Simulation summary

monoclinic Ga₈P₃As₅ (space group No. 3), -0.75% uniaxial strain parallel to [100] by PBEsol => electron effective mass 0.06 m_0
rhombohedral ZrNbCN (space group No. 160) by PBE => N(E) within ~0.2 eV of EF 0.339 states/eV per atom, mean magnitude of the group velocity on the Fermi surface 6.496 10⁵ m/s
tetragonal LaB₁₂Ge (space group No. 123) by MACE-MPA-0 (machine-learned potential) => elastic tensor component C44 13.12 GPa
spinel silicon nitride by PET-OMat-S (machine-learned potential) => atomic volume 8.4 Å3/atom [lab value: Si3N4 (P63/m): volume = 10.39 Å³/atom (150 K, diffraction)]